formula, space group, theory, result, measured
monoclinic CsCr₅Te₂S₆, "C2/m, No. 12", r²SCAN, density 4.53 g/cm³; energy above competing phases 19 meV/atom; cohesive energy 3.88 eV/atom, -
KAgPdCl6, R3, r2SCAN+rVV10, net magnetic moment 0.0 μB per atom, -
orthorhombic Mg₂CoMnO₄, "Cmmm, No. 65", r2SCAN+U, volume 10 Å³ per atom, -
β-indium monoselenide, "P6₃/mmc, No. 194", rev-vdW-DF2, net magnetic moment 0.0 μB per atom, -
tetragonal PuAu₂Si₂, "I4/mmm, No. 139", r²SCAN, volume 19 Å³ per atom, volume = 18.42 Å³/atom (diffraction)
cubic SrMn₃O₄, "Pm3̄n, No. 223", r2SCAN+U, volume 13 Å³ per atom, -
orthorhombic K₂SnBi₂, "Ibam, No. 72", r2SCAN+rVV10, net magnetic moment 0.0 μB per atom, -
monoclinic Li₂NiFeO₄, "P2₁, No. 4", r²SCAN, formation energy -1.7 eV per atom, -